{"compound": "TlNbWO6", "space_group": "F-43m", "method": "r2SCAN+U", "volume [Å³/atom]": 14}
{"compound": "TlPbMn2SeBr5", "space_group": "P21/m", "method": "r2SCAN+U+rVV10", "volume [Å³/atom]": 28}
{"compound": "Hf2Zr3N4", "space_group": "P-3m1", "method": "r2SCAN", "volume [Å³/atom]": 13}
{"compound": "SrCdSn2O6", "space_group": "R-3", "method": "HSE06", "volume [Å³/atom]": 14}
{"compound": "Li2AgBi", "space_group": "F-43m", "method": "r2SCAN", "volume [Å³/atom]": 20, "observed": "volume 19.10 Å³/atom (diffraction)"}
{"compound": "Al4Si3N8", "space_group": "P3m1", "method": "r2SCAN", "volume [Å³/atom]": 10}
{"compound": "Pt5HgZn4", "space_group": "P4/m", "method": "r2SCAN", "volume [Å³/atom]": 15}
{"compound": "Sc2MoTc3", "space_group": "P63/mmc", "method": "r2SCAN", "volume [Å³/atom]": 17}